Calculated properties

| compound | space group | system | method | remark | result | expt. |
|---|---|---|---|---|---|---|
| intermetallic CaCu₃AuAl₈ | C2/m, #12 | - | DFT (PBEsol) | - | theoretical band gap Eg 0.00 eV | - |
| molybdenum gallium sulfide Mo₄GaS₈ | F4̄3m, #216 | Se substitutional on S (3-fold site), 12.5% Se-doped | TM | - | DOS spin polarization near EF -17.76 %; net spin magnetization integrated over the cell 0.976 μ_B; largest on-site spin moment 0.219 μ_B | - |
| indium tin molybdenum oxide In₂SnMoO₈ | Cmmm, #65 | (010) face, 10.4 Å slab | PET-MAD-S 1.6 (machine-learned potential) | - | specific surface energy 0.44 J/m^2 | - |
| intermetallic AgSn₅ (100) | Cmmm, #65 | 7.5 Å slab | DFT (r2SCAN) | - | workfunction 3.99 eV | - |
| intermetallic AgGa₆Sn | P4/mmm, #123 | - | r²SCAN+SOC | - | average DOS within approximately ±0.4 eV of the Fermi level 0.345 states/eV per atom | - |
| hafnium zirconium niobium nitride HfZrNbN₃ | P6̄m2, #187 | Ti substitutional on Hf, 1 in every 8 substituted | DFT (r2SCAN) | doubtful | substitutional energy 0.11 eV | - |
| cesium rubidium gadolinium selenide CsRb₃Gd₄Se₈ | R3̄m, #166 | - | DFT (PBEsol) | - | E_form -1.75 eV atom⁻¹ | - |
| niobium tungsten molybdenum silicide NbWMo₂Si₈ | I4/mmm, #139 | neutral Si vacancy (next to 4 Mo, 5 Si and 1 W), 24-atom supercell, elemental reference states | WC | doubtful: it includes the strain energy of another functional's geometry | defect formation energy 3.27 eV | - |
| intermetallic Rh₄Ni (001) | Immm, #71 | 6.6 Å slab | WC | doubtful | magnetization M 0.26 Bohr magnetons per atom | - |
| intermetallic EuGa | C2/m, #12 | - | DFT (PBEsol) | - | unit cell dimension a 10.55 Å; b 6.907 Å; lattice parameter c 5.286 Å; crystal density 7.702 g cm⁻³; mean distance to the closest neighbouring atom 2.921 Å; angle β between the conventional lattice vectors a and c 97.09 deg | - |
| Ca₂FeRu₃Si₂P₂ | C2, #5 | - | DFT (PBEsol) | - | E_form -0.84 eV atom⁻¹ | - |
| intermetallic TiRu₂Al | P4/mmm, #123 | - | DFT (PBEsol) | - | average DOS within approximately ±0.4 eV of the Fermi level 0.623 states/eV per atom | - |
| Mg2ZnO3 | - | (001) film, about 13 Å thick ({100} on the underlying cubic axes), with Cd for the outermost Zn | BLYP | - | VBM depth below vacuum 2.67 eV | - |
| Co2FeAl | Fm-3m | - | DFT (r2SCAN) | - | average DOS within approximately ±0.4 eV of the Fermi level 0.328 states/eV per atom; DOS spin polarization near EF 9.54 %; largest on-site spin moment 2.886 μ_B | CoFe0.5Al0.5 (Pm-3m): ordered moment = 2.68 μB (film, 10 nm, for Fe, 300 K, XMCD sum rules) |
| La2Pd5Zn2 | P4/mmm | neutral Zn vacancy, 36-atom cell, from the pure elements | DFT (r2SCAN) | doubtful | defect formation energy 1.20 eV | - |
| niobium vanadium carbide NbVC | P3m1, #156 | neutral Nb antisite on the vanadium site (site 2 of 3), 36-atom supercell, elemental reference states | DFT (PBEsol) | - | defect formation energy -0.05 eV | - |